DFT results

At the GGA-PBEsol level, A-La2O3 (-1% [11-20] uniaxial strain) shows a lattice parameter along the a axis of 3.913 angstrom, a unit-cell parameter c of 6.053 angstrom, a mass density of 6.797 g/cm³, an average nearest-neighbor distance of 2.411 angstrom, a minimum distance from O to its nearest neighbors of 2.344 angstrom and a distance from O to its farthest first-shell neighbor of 2.735 angstrom. Experimentally, unstrained La2O3 (P-3m1) has a = 3.93, c = 6.12 Å (powder X-ray diffraction). Experimentally, unstrained La2O3 (hexagonal, P-3m1) has a density of 6.51 g/cm³ (X-ray).